Computed values

crystal & symmetry & case & method & result & lab value \\
\hline
Zr$_{6}$AuGa & Pm-3 & - & TM & density of states within about 0.2 eV of the Fermi energy 0.920 states/eV per atom & - \\
Hf$_{4}$NbMoC$_{6}$ & C2/m & - & HSE06 & computed band gap E$_{g}$ 0.00 eV & - \\
AgP$_{2}$ & P2$_{1}$/c & (100) biaxial strain, ε = +1% & PET-OMat-S (machine-learned potential) & cell volume per atom 19.4 A^3/atom & unstrained AgP2 (P21/c): volume = 18.76 Å³/atom (diffraction) \\
4H-Ag & - & +1.2% [11-20] uniaxial strain & GFN1-xTB (tight binding) & cell volume per atom 19.0 A^3/atom & unstrained Ag (P63/mmc): volume = 18.04 Å³/atom (diffraction) \\